First-principles data

Within r2SCAN+U+rVV10, Mn2GeI6 (P-31m) is found to have a calculated bandgap of 2.9 eV.
K$_{3}$Sr$_{2}$SbO$_{6}$ (C2/m, monoclinic) was studied in DFT-HSE06, where its calculated bandgap equals 4.0 eV.
Ag$_{3}$GaBr$_{2}$F$_{6}$ (C2/m, monoclinic) was studied in DFT-HSE06, where its calculated bandgap equals 0.0 eV.
Sr3ScAl2O8 (C2/c) was studied in DFT-HSE06, where its calculated bandgap equals 2.2 eV.
Within DFT-HSE06, LaTaO3(TeO3) (P-1) is found to have a calculated bandgap of 4.9 eV.
KFe(CO$_{3}$)$_{2}$ (R$\bar{3}$, rhombohedral) was studied in DFT-HSE06, where its calculated bandgap equals 3.5 eV.
HgAs (R$\bar{3}$m, rhombohedral) was studied in r2SCAN+rVV10, where its calculated bandgap equals 0.2 eV.
Within DFT-HSE06, CsEuZnO3 (Cmcm) is found to have a calculated bandgap of 3.2 eV.
Al$_{3}$BC$_{3}$ (P6$_{3}$/mmc, hexagonal) was studied in DFT-HSE06, where its calculated bandgap equals 2.6 eV.
Within DFT-HSE06, ZnFeGaO$_{4}$ (Imma, orthorhombic) is found to have a calculated bandgap of 3.0 eV.
Lu$_{4}$CoCl$_{5}$ (C2/m, monoclinic) was studied in DFT-HSE06, where its calculated bandgap equals 0.0 eV.
Within DFT-HSE06, Ac$_{2}$GeBr$_{2}$ (P$\bar{3}$m1, trigonal) is found to have a calculated bandgap of 0.9 eV.
Within DFT-HSE06, BaPbBr$_{4}$ (P4/mmm, tetragonal) is found to have a calculated bandgap of 3.5 eV.
Within DFT-HSE06, Ni$_{4}$Pt$_{2}$O$_{9}$ (P$\bar{3}$c1, trigonal) is found to have a calculated bandgap of 0.0 eV.
Within DFT-r2SCAN, Y$_{10}$RuAg$_{3}$ (P6$_{3}$/mmc, hexagonal) is found to have a calculated bandgap of 0.0 eV.
NaZn2AlSe4 (I-42m) was studied in DFT-HSE06, where its calculated bandgap equals 2.7 eV.
Within DFT-HSE06, Ba$_{6}$Cu$_{11}$F$_{34}$ (P$\bar{1}$, triclinic) is found to have a calculated bandgap of 4.6 eV.
Within r2SCAN+rVV10, Tl$_{3}$BSe$_{2}$S (P2$_{1}$/m, monoclinic) is found to have a calculated bandgap of 1.0 eV.
Within DFT-r2SCAN, BaSrCu$_{4}$ (Immm, orthorhombic) is found to have a calculated bandgap of 0.0 eV.
TbRh3C (Pm-3m) was studied in DFT-r2SCAN (remark: 4f levels left out), where its calculated bandgap equals 0.0 eV.
CsK$_{2}$Au$_{3}$As$_{2}$ (R$\bar{3}$m, rhombohedral) was studied in DFT-HSE06, where its calculated bandgap equals 1.5 eV.
Sc$_{3}$AlSe$_{6}$ (Cmc2$_{1}$, orthorhombic) was studied in DFT-HSE06, where its calculated bandgap equals 2.1 eV.
Within DFT-HSE06, potassium octafluororhenate(VI) (Pnma, orthorhombic) is found to have a calculated bandgap of 3.2 eV.
Within DFT-HSE06, Zr2Te3Se (P-3m1) is found to have a calculated bandgap of 0.0 eV.
Within DFT-r2SCAN, KBiF6 (P42/mcm) is found to have a calculated bandgap of 3.9 eV.
Within DFT-r2SCAN, Ti$_{3}$CoPd$_{2}$ (P4/mmm, tetragonal) is found to have a calculated bandgap of 0.0 eV.
FeCrTeO$_{6}$ (P4$_{2}$nm, tetragonal) was studied in DFT-HSE06, where its calculated bandgap equals 2.8 eV.
In the lab, Li2CO3 (C2/c) shows an optical gap of 7.5 eV (roughly, between 7.1 and 7.6 eV by the onset's assumed shape, at 295 K, by reflection electron energy loss spectroscopy). Within DFT-r2SCAN, Li2CO3 (P63/mcm) is found to have a calculated bandgap of 4.5 eV.
Within DFT-r2SCAN, monoclinic Pt2RuCoLa8 (No. 10) is found to have a calculated bandgap of 0.0 eV.
Dy$_{6}$SeO$_{12}$ (R$\bar{3}$, rhombohedral) was studied in DFT-HSE06 (remark: 4f levels left out), where its calculated bandgap equals 3.8 eV.
LiTaCoGa (F$\bar{4}$3m, cubic) was studied in DFT-r2SCAN, where its calculated bandgap equals 1.2 eV.
CH6O8P2Pu (P21/c) was studied in DFT-HSE06, where its calculated bandgap equals 3.3 eV.